Simulation summary

With rev-vdW-DF2, we obtain for ReWS2Se2 [P-6m2] a density of electronic states g(E) within roughly 0.2 eV on either side of the Fermi level of 0.475 states/eV per atom.
With DFT (LDA), we obtain for Ti4In2CN [P-3m1] (-1.5% uniaxial strain along [11-20]) a density of electronic states g(E) within roughly 0.2 eV on either side of the Fermi level of 0.408 states/eV per atom.
With DFT-PBEsol, we obtain for silver (Ag) [Fm-3m] a density of electronic states g(E) within roughly 0.2 eV on either side of the Fermi level of 0.276 states/eV per atom and an average electron speed at the Fermi level of 13.88 10⁵ m/s.
Calculations on Ir4FeCrGe2 [R-3m] with DFT-PBEsol yield a density of electronic states g(E) within roughly 0.2 eV on either side of the Fermi level of 0.903 states/eV per atom, a spin polarisation near the Fermi level of -0.79 % and a highest spin magnetic moment among all atomic sites of 2.937 μB.
With DFT-r2SCAN, we obtain for NbHfB2 [Pmn21] a density of electronic states g(E) within roughly 0.2 eV on either side of the Fermi level of 0.316 states/eV per atom.
With DFT-PBEsol, we obtain for Co3SeSn2Te [R3m] (-3% biaxial strain in the (10-10) plane) a density of electronic states g(E) within roughly 0.2 eV on either side of the Fermi level of 0.626 states/eV per atom, a spin polarisation near the Fermi level of 11.76 %, a highest spin magnetic moment among all atomic sites of 0.241 μB, an E_strained − E_unstrained of 20.11 meV per atom and a mean biaxial stress (tension positive) of -6.732 GPa.
With optB88-vdW, we obtain for NbTiO4 [Cmmm] (lattice fixed to that of TiVO4) a density of electronic states g(E) within roughly 0.2 eV on either side of the Fermi level of 0.500 states/eV per atom.
Calculations on Sn2Cu3Ni2Co [Pm] (+3% strain along the [100] axis, no transverse cell relaxation) with DFT-r2SCAN yield a density of electronic states g(E) within roughly 0.2 eV on either side of the Fermi level of 0.589 states/eV per atom, an E_strained − E_unstrained of 6.818 meV per atom and a uniaxial stress (tension positive) of 5.560 GPa.
Calculations on InGaTe2 [P4/mmm] with r2SCAN+D3(BJ) yield a density of electronic states g(E) within roughly 0.2 eV on either side of the Fermi level of 0.421 states/eV per atom and an average electron speed at the Fermi level of 7.989 10⁵ m/s.
With DFT-PBE, we obtain for MoW4Nb3 [Cmm2] (biaxially strained by -2% in the (001) plane) a density of electronic states g(E) within roughly 0.2 eV on either side of the Fermi level of 0.626 states/eV per atom, an E_strained − E_unstrained of 17.97 meV per atom and a mean biaxial stress (tension positive) of -8.551 GPa.
With RPBE, we obtain for NiRu3Y2 [R-3m] (biaxially strained by +1% in the (11-20) plane) a density of electronic states g(E) within roughly 0.2 eV on either side of the Fermi level of 0.732 states/eV per atom.
With DFT-r2SCAN, we obtain for B2 FeTi (remark: doubtful) a density of electronic states g(E) within roughly 0.2 eV on either side of the Fermi level of 0.202 states/eV per atom and an average electron speed at the Fermi level of 5.314 10⁵ m/s.
With WC, we obtain for PtMg [P213] (under biaxial strain of -1.5% in the (001) plane, other dimensions fixed) a density of electronic states g(E) within roughly 0.2 eV on either side of the Fermi level of 0.399 states/eV per atom.
Calculations on Ta2Nb3N5 [P-6m2] with DFT-PBE (remark: doubtful) yield a density of electronic states g(E) within roughly 0.2 eV on either side of the Fermi level of 0.081 states/eV per atom.
Calculations on niobium disilicide (NbSi2) [Cmcm] with r2SCAN+SOC yield a density of electronic states g(E) within roughly 0.2 eV on either side of the Fermi level of 0.379 states/eV per atom.
Calculations on Ag3Pt [Pm-3m] with vdW-DF2 yield a density of electronic states g(E) within roughly 0.2 eV on either side of the Fermi level of 0.277 states/eV per atom, an average electron speed at the Fermi level of 10.11 10⁵ m/s, a GH of 23.91 GPa, a Hill-averaged Young's modulus of 65.66 GPa, a single-crystal elastic constant C11 of 102.7 GPa and a single-crystal elastic constant C12 of 78.05 GPa.
With DFT (LDA), we obtain for IrRhNiAl3 [P3m1] a density of electronic states g(E) within roughly 0.2 eV on either side of the Fermi level of 0.523 states/eV per atom.
Calculations on CuSn4AuBi4 [C2] (+0.8% biaxial strain in the (001) plane) with DFT-PBE yield a density of electronic states g(E) within roughly 0.2 eV on either side of the Fermi level of 0.525 states/eV per atom, an E_strained − E_unstrained of 0.926 meV per atom and a mean biaxial stress (tension positive) of 0.622 GPa.
Calculations on GaInSe2Te [R3m] with DFT (LDA) (remark: doubtful) yield a density of electronic states g(E) within roughly 0.2 eV on either side of the Fermi level of 0.314 states/eV per atom.
Calculations on ZnTi3 [Pm-3m] with DFT-PBEsol yield a density of electronic states g(E) within roughly 0.2 eV on either side of the Fermi level of 1.080 states/eV per atom.
With vdW-DF-cx, we obtain for CuPdCoFe [Pmmm] a density of electronic states g(E) within roughly 0.2 eV on either side of the Fermi level of 0.816 states/eV per atom, an average electron speed at the Fermi level of 3.001 10⁵ m/s, a spin polarisation near the Fermi level of -63.96 % and a highest spin magnetic moment among all atomic sites of 2.889 μB.
With DFT (LDA), we obtain for nickel (Ni) [Fm-3m] a density of electronic states g(E) within roughly 0.2 eV on either side of the Fermi level of 1.626 states/eV per atom, an average electron speed at the Fermi level of 2.918 10⁵ m/s, a spin polarisation near the Fermi level of -78.19 % and a highest spin magnetic moment among all atomic sites of 0.611 μB. In experiments on Ni (Fm-3m), the ordered moment is 0.6 μB (for Ni, reduced to saturation at 0 K).
With DFT (LDA), we obtain for Pd5Ba [P6/mmm] (+2.25% shear, axes [11-20] and [1-100]) a density of electronic states g(E) within roughly 0.2 eV on either side of the Fermi level of 0.892 states/eV per atom, an E_strained − E_unstrained of 1.154 meV per atom and a shearing stress of 0.920 GPa.
With DFT-PBE, we obtain for B2 FeCo a density of electronic states g(E) within roughly 0.2 eV on either side of the Fermi level of 0.689 states/eV per atom, an average electron speed at the Fermi level of 3.995 10⁵ m/s, a spin polarisation near the Fermi level of -55.17 % and a highest spin magnetic moment among all atomic sites of 2.788 μB. Measurements on FeCo (Pm-3m) find an ordered moment of 3 μB (B2, for Fe, ordered alloy, approximate value, polarised neutron diffraction).
Calculations on WSiC2 [P63mc] (-4.5% [0001] uniaxial strain) with DFT-PBE yield a density of electronic states g(E) within roughly 0.2 eV on either side of the Fermi level of 0.473 states/eV per atom, an E_strained − E_unstrained of 29.99 meV per atom and a uniaxial stress (tension positive) of -17.71 GPa.
With PW91, we obtain for AlMo2Ir [P4/mmm] a density of electronic states g(E) within roughly 0.2 eV on either side of the Fermi level of 0.688 states/eV per atom and an average electron speed at the Fermi level of 2.782 10⁵ m/s.
With DFT-PBEsol, we obtain for W2Mo [P-3m1] a density of electronic states g(E) within roughly 0.2 eV on either side of the Fermi level of 0.498 states/eV per atom and an average electron speed at the Fermi level of 7.931 10⁵ m/s.
With AM05, we obtain for CoPd [P-6m2] a density of electronic states g(E) within roughly 0.2 eV on either side of the Fermi level of 1.037 states/eV per atom, an average electron speed at the Fermi level of 3.282 10⁵ m/s, a spin polarisation near the Fermi level of -73.86 % and a highest spin magnetic moment among all atomic sites of 1.908 μB. Experiment gives Co0.5Pd0.5 (alloy, Fm-3m) an ordered moment of 1.97 μB (for Co, magnetic diffuse neutron scattering).
With rVV10, we obtain for PbSiCSn [R3m] a density of electronic states g(E) within roughly 0.2 eV on either side of the Fermi level of 0.388 states/eV per atom and an average electron speed at the Fermi level of 7.670 10⁵ m/s.
With DFT-PBEsol, we obtain for AgCoSi2 [Pmc21] (biaxially strained by -2% in the (100) plane) a density of electronic states g(E) within roughly 0.2 eV on either side of the Fermi level of 0.353 states/eV per atom and an E_strained − E_unstrained of 4.920 meV per atom.
With DFT-PBE, we obtain for CaCu5-type lanthanum pentanickel [P6/mmm] a density of electronic states g(E) within roughly 0.2 eV on either side of the Fermi level of 0.977 states/eV per atom, a spin polarisation near the Fermi level of -39.34 % and a highest spin magnetic moment among all atomic sites of 0.358 μB.
With DFT-PBE, we obtain for Al2Cu5Ni [R-3m] a density of electronic states g(E) within roughly 0.2 eV on either side of the Fermi level of 0.319 states/eV per atom.